With HSE06, we obtain for ZrAuGa (space group P63mc) a calculated energy band gap of 0.0 eV.

Calculations on the Hf2CSb (11-20) surface (space group #194) (8.4 Å film) with r2SCAN yield a calculated energy band gap of 0.0 eV.

With HISS, we obtain for the Al2CoSi2 (0 1 0) surface (space group #12) (7.3 Å film) a calculated energy band gap of 0.0 eV.

Calculations on AuTi6As2 (space group #189) with HISS yield a calculated energy band gap of 0.0 eV.

With PBEsol, we obtain for Nb4Ti5 (space group #69) a calculated energy band gap of 0.0 eV.

Calculations on the (110) surface of NaBi3O4Br2 (space group Amm2) (3.9 Å film) with HSE06 yield a calculated energy band gap of 3.7 eV.

Calculations on a (110) thin film of AuSn (about 15 Å thick, with Bi for the outermost Sn) with HSE06 yield a calculated energy band gap of 0.0 eV.

With HSE06, we obtain for the HgCu2SiS3Se (0 1 0) surface (space group #8) (3.9 Å film) a calculated energy band gap of 2.2 eV.

With r²SCAN+rVV10, we obtain for the ZrHfAsP (11-20) surface (space group #160) (7.3 Å film) a calculated energy band gap of 0.0 eV.

Calculations on the In2NbHf5 (1 0 0) surface (space group #139) (8.7 Å film) with HSE06 yield a calculated energy band gap of 0.0 eV.

With BEEF-vdW, we obtain for the Ni2Co5Mn3 (1 1 0) surface (space group #123) (5.2 Å film) (remark: not the ground state) a calculated energy band gap of 0.0 eV.

With HSE06, we obtain for the SnGeSeTe (0 1 0) surface (space group #160) (4.2 Å film) a calculated energy band gap of 1.3 eV.

Calculations on MnTiSb (space group #129) with GAM yield a calculated energy band gap of 0.0 eV.

Calculations on the (110) surface of NbW5Mo4 (space group P4/mmm) (4.5 Å film) with PBEsol yield a calculated energy band gap of 0.0 eV.

With HSEsol, we obtain for SiGeS4 (space group P21) a calculated energy band gap of 3.5 eV.

Calculations on the Ge5Si (0 0 1) surface (space group #12) (10.2 Å film, hydrogen-capped) with HSEsol yield a calculated energy band gap of 1.8 eV.

Calculations on CaPbTe2 (space group #123) with LDA yield a calculated energy band gap of 1.0 eV.

With r2SCAN, we obtain for the (11-20) surface of CoCu2Al3 (space group P3m1) (6.8 Å film) a calculated energy band gap of 0.0 eV.

Calculations on the In2PdSc (1 1 0) surface (space group #12) (11.2 Å film) with PBEsol yield a calculated energy band gap of 0.0 eV.

Calculations on the Fe7Mn (1 0 0) surface (space group #139) (9.9 Å film) with HISS yield a calculated energy band gap of 0.0 eV.

Calculations on the CdPb2S3 (1 0 0) surface (space group #44) (4.2 Å film) with HSE06 yield a calculated energy band gap of 2.5 eV.

With LDA, we obtain for the BiYO3 (0001) surface (space group #148) (9.8 Å film) a calculated energy band gap of 2.7 eV. As measured, BiYO3 (defective fluorite-type cubic, Fm-3m) has a smallest direct gap of 3.6 eV (film, spectroscopic ellipsometry and optical transmission).

With HSE12s, we obtain for the CaBaSb (0 0 1) surface (space group #129) (17.6 Å film) a calculated energy band gap of 0.0 eV.

With PBEsol, we obtain for the (0001) surface of Co2Ni3Cu (space group P-3m1) (12.1 Å film) a calculated energy band gap of 0.0 eV.